Computed values

Ag$_{2}$HCl in #166 | SevenNet-l3i5 (machine-learned potential) | cell volume per atom 16 Å3/atom
MgCd$_{2}$HgTe$_{4}$ in #38 | DFT-PBE | cell volume per atom 36 Å3/atom
Si4GeSn3 in P2, -1% biaxial strain in the (001) plane | DFT-PBE | cell volume per atom 26 Å3/atom
Mo$_{5}$B$_{6}$ in #65, (001) plane strained biaxially by +3% | DFT-PBEsol | cell volume per atom 10 Å3/atom
LiFeO2 in I41/amd | MACE-MPA-0 (machine-learned potential) (remark: doubtful) | cell volume per atom 10 Å3/atom
Mn$_{2}$CoAuGe$_{2}$ in #187 | MACE-MPA-0 (machine-learned potential) (remark: not the ground state) | cell volume per atom 15 Å3/atom
CdZn$_{4}$S$_{5}$ in #160, +1% uniaxial deformation along [0001] | PET-OMat-S (machine-learned potential) | cell volume per atom 21 Å3/atom
Ga2SeS in P-6m2 | PBE+D3(BJ) | cell volume per atom 23 Å3/atom
CaCu5-type LaNi$_{5}$, (0001) plane strained biaxially by +1% | CHGNet 0.3.0 (machine-learned potential) | cell volume per atom 14 Å3/atom; vs measured: unstrained LaNi5 (P6/mmm): volume = 14.46 Å³/atom (diffraction)
CoZnTe$_{2}$ in #164, +0.75% uniaxial deformation along [11$\bar{2}$0] | AM05 | cell volume per atom 20 Å3/atom
TiSi$_{7}$C$_{8}$ in #156, (0001) plane strained biaxially by -3% | DFT (LDA) | cell volume per atom 10 Å3/atom
NaLiTaNbO6 in R3 | DFT-PBE | cell volume per atom 12 Å3/atom
Cd2SnO4 in Pbam | MACE-MPA-0 (machine-learned potential) | cell volume per atom 13 Å3/atom; vs measured: volume = 12.51 Å³/atom (diffraction)
LaGa$_{2}$ in #191 | DFT-PBEsol | cell volume per atom 23 Å3/atom; vs measured: volume = 23.79 Å³/atom (diffraction)
Zr$_{3}$CN in #148 | DFT-r2SCAN | cell volume per atom 15 Å3/atom
monoclinic CoGe, (001) plane strained biaxially by +1.5% | PET-MAD-S 1.6 (machine-learned potential) | cell volume per atom 13 Å3/atom
Zr$_{3}$PtS$_{8}$ in #166, (11$\bar{2}$0) plane strained biaxially by -3% | PET-OMat-S (machine-learned potential) | cell volume per atom 22 Å3/atom
Ce$_{3}$ZrO$_{8}$ in #12, (100) plane strained biaxially by -1.5% | DFT-PBEsol | cell volume per atom 12 Å3/atom
ZrSi$_{4}$Ge$_{5}$ in #160 | DFT-PBE | cell volume per atom 23 Å3/atom
NiZnInSb in P3m1, +1.5% biaxial strain in the (0001) plane | DFT-PBE | cell volume per atom 20 Å3/atom
zinc-blende SiSn | RPBE | cell volume per atom 29 Å3/atom
tetragonal PbTiO$_{3}$, +3% uniaxial deformation along [110] | DFT-PBEsol | cell volume per atom 13 Å3/atom; vs measured: unstrained PbTiO3 (P4mm): volume = 12.62 Å³/atom (298 K, diffraction)
Co2PtNiSi4 in Pm, at 4.5 GPa | DFT-PBE | cell volume per atom 12 Å3/atom
ilmenite CdTiO$_{3}$, (0001) plane strained biaxially by -2% | DFT (LDA) | cell volume per atom 11 Å3/atom; vs measured: unstrained CdTiO3 (R-3): volume = 11.85 Å³/atom (diffraction)
ilmenite-type MgSnO3 in R-3, at 3 GPa | PET-OMat-S (machine-learned potential) | cell volume per atom 11 Å3/atom
Cu2NBr in P-4m2 | DFT-PBEsol | cell volume per atom 16 Å3/atom
Fe$_{2}$PtNi in #65 | DFT-PBE | cell volume per atom 13 Å3/atom
wolframite-type ScTaO$_{4}$, (001) plane strained biaxially by -1.5% | DFT-PBEsol | cell volume per atom 11 Å3/atom
L12-ordered Fe$_{3}$Pt | DFT-PBE | cell volume per atom 13 Å3/atom; vs measured: volume = 14.49 Å³/atom (diffraction)
Sr$_{2}$CaTi$_{3}$O$_{9}$ in #65, +1% uniaxial deformation along [010] | rigid-ion Morse (force field) | cell volume per atom 12 Å3/atom
Mo2Pt3Pd in Pmm2, -1% biaxial strain in the (001) plane | EAM (force field) | cell volume per atom 15 Å3/atom
KSr$_{2}$AsI$_{2}$ in #187 | PBE+D2 | cell volume per atom 38 Å3/atom